GGA-PBE run on V3Mo3C4 (#38) finished: largest local magnetic moment (spin contribution) = 0.000 μB
GGA-PBE run on Li2CoCl4 (Cmmm), +1.6% uniaxial strain along [100], other dimensions held finished: largest local magnetic moment (spin contribution) = 2.549 μB, strain energy Es = 0.603 meV atom⁻¹, applied uniaxial stress (σ > 0 for tension) = 0.594 GPa [measured: unstrained Li2CoCl4 (Cmmm): ordered moment = 2.1 μB (for Co, 1.5 K, zero-field neutron powder diffraction)]
LDA (VWN) run on YNiBi (#216), in the YPtBi lattice finished: largest local magnetic moment (spin contribution) = 0.000 μB
GGA-PBE run on Ru2FeBi (#225), in the Ru2FeSn lattice finished: largest local magnetic moment (spin contribution) = 3.055 μB, isotropically averaged Drude plasma energy = 3.999 eV, direction-averaged resistivity scaling figure of merit (ρ0λ) = 13.09 10⁻¹⁶ Ω m²
GGA-PBEsol run on HfTi2VO8 (#65) finished: largest local magnetic moment (spin contribution) = 0.686 μB
GGA-PBEsol run on CuFePt2F12 (P-1), -2.25% uniaxial strain along [100] finished: largest local magnetic moment (spin contribution) = 3.883 μB, strain energy Es = 0.897 meV atom⁻¹, applied uniaxial stress (σ > 0 for tension) = -0.761 GPa
r2SCAN meta-GGA run on RbFeNb2O7 (#26) finished: largest local magnetic moment (spin contribution) = 4.050 μB
GGA-PBE run on K2MnPI (#46) (remark: not the ground state) finished: largest local magnetic moment (spin contribution) = 3.963 μB
DFT-LDA run on LaBiFe2O6 (#146), (0001) biaxial strain, ε = -2% finished: largest local magnetic moment (spin contribution) = 3.830 μB
PBE+U run on Ca3CoGe5O14 (#150) finished: largest local magnetic moment (spin contribution) = 2.730 μB
GGA-PBEsol run on Na2CoGeO4 (Pmn21), spins ferromagnetic finished: largest local magnetic moment (spin contribution) = 2.421 μB [measured: Na2CoGeO4 (phase not stated): ordered moment = 3 μB (for Co, 1.2 K)]
revPBE run on AgFeC2O6 (#148), uniaxially strained by -1% along [0001] (remark: not the ground state) finished: largest local magnetic moment (spin contribution) = 4.048 μB
PBE+U run on Ni5B3O9F (#8) finished: largest local magnetic moment (spin contribution) = 1.810 μB
LAK run on wurtzite MnO, AFM stacking of FM (11-20) layers finished: largest local magnetic moment (spin contribution) = 4.284 μB [measured: MnO (Fm-3m): ordered moment = 5 μB (for Mn, neutron diffraction)]
GGA-PBE run on BaCo3Pb6 (#63) finished: largest local magnetic moment (spin contribution) = 0.000 μB
GGA-PBE run on Na3MnTlIn (C2221) finished: largest local magnetic moment (spin contribution) = 3.800 μB